Computed values

crystal  space group  case  functional  remark  result  experiment
InBAl4N6  Cm, #8  -  GGA-PBEsol  -  V/N 10.4 Å³ per atom  -
HfSiC2  R3m, #160  -  SevenNet-l3i5+D3(BJ) (machine-learned potential)  -  stiffness matrix element C44 20.24 GPa; VRH Poisson's ratio 0.361; longitudinal sound velocity v_l (polycrystalline) 5.593 km s⁻¹; S-wave velocity of the polycrystalline material 2.610 km s⁻¹; θ_D from the mean sound velocity 371.6 K  -
LaNdH6  R-3m  -0.75% biaxial strain in the (0001) plane  LDA  -  calculated VBM–CBM gap 0.00 eV  -
ordered Hf0.75Ti0.25N  Pm-3m, #221  -  PW91  -  DOS within ~0.2 eV of E_F 0.383 states/eV per atom  -
δ1-MoN  -  -  rev-vdW-DF2  -  V/N 10.1 Å³ per atom  MoN (P63mc): volume 10.01 Å³/atom (diffraction)
Ca4AsNbS8  C2/m, #12  -  HSE  doubtful: the gap is so narrow that the bands may be crossed or inverted  calculated minimum direct band gap 0.744 eV  -
Cu5Zn8  I-43m, #217  -  PET-OMat-S (machine-learned potential)  -  V/N 13.4 Å³ per atom  volume 13.46 Å³/atom (diffraction)
ordered W0.5Mo0.5O3  Imma, #74  uniaxial [001] strain of +3.6%  HSE06@PBE  -  calculated VBM–CBM gap 1.81 eV  -
IrCoNiPdSi8  R3m  -  GGA-PBE  -  DOS within ~0.4 eV of E_F 0.234 states/eV per atom  -
B20 CoSi  -  (001) in-plane biaxial strain of +1%  GGA-PBE  -  lowest optical-branch frequency at the BZ center (negative for an imaginary mode) 179.2 cm-1  -
B2 BePd  -  -  GGA-PBE  -  DOS within ~0.2 eV of E_F 0.415 states/eV per atom; Drude plasma energy ħω_p averaged over directions 7.057 eV; direction-averaged ρλ 7.797 10⁻¹⁶ Ω m²  -
Sr2TiRuO6  P4/mmm  on the lattice of Ba2TiRuO6  GGA-PBE  -  net spin moment 0.03 μB/atom  -
In3GaN4  Pm-3m  -  GGA-PBE  -  V/N 12.4 Å³ per atom  -
Si2GeO6  C222  +2% biaxial strain in the (100) plane, other dimensions held  GGA-PBEsol  -  average nearest-neighbor distance ⟨d_NN⟩ 1.644 angstrom; min. Ge–1NN distance 1.748 angstrom; largest Ge–ligand distance in the first coordination shell 1.748 angstrom  -
TiIrPd2Si4  Pm, #6  (001) in-plane biaxial strain of -2%  r²SCAN  -  DOS within ~0.2 eV of E_F 0.255 states/eV per atom  -
PdAg3Au2Sn2  Pm  -  GGA-PBE  -  V/N 18.8 Å³ per atom  -
Sc3GaO6  R3, #146  at 8 GPa  PET-OMat-S (machine-learned potential)  -  V/N 11.0 Å³ per atom  -
Mg3SnS2Te2  P4/mmm  -  r²SCAN  -  V/N 24.3 Å³ per atom  -
InP3O9  Cc, #9  (001) in-plane biaxial strain of -1%  r²SCAN  -  unit-cell edge length a 13.48 angstrom; b-axis lattice constant 6.545 angstrom; cell parameter along the c axis 9.724 angstrom; volumetric mass density 3.420 g/cm3; average nearest-neighbor distance ⟨d_NN⟩ 1.554 angstrom; min. O–1NN distance 1.476 angstrom  unstrained InP3O9 (monoclinic, Cc): density 3.41 g/cm³ (experimental density)
Mg6CdFeO8  P4/mmm, #123  (001) in-plane biaxial strain of +0.5%  GGA-PBE  -  V/N 10.4 Å³ per atom  -
CsNiCl3  P63/mmc  +2.4% uniaxial strain along [0001], other dimensions held  r²SCAN  -  average nearest-neighbor distance ⟨d_NN⟩ 2.658 angstrom; min. Cl–1NN distance 2.419 angstrom; largest Cl–ligand distance in the first coordination shell 2.419 angstrom  -
AgGeF6  P-1, #2  -  SevenNet-l3i5 (machine-learned potential)  -  incompressibility 22 GPa  -
BaPbSn2S6  P4/mmm, #123  -  LAK  doubtful  DOS within ~0.2 eV of E_F 0.273 states/eV per atom  -
Zr8C3N5  C2/m  C2/m order with 29% unlike pairs  GGA-PBEsol  -  V/N 12.2 Å³ per atom  -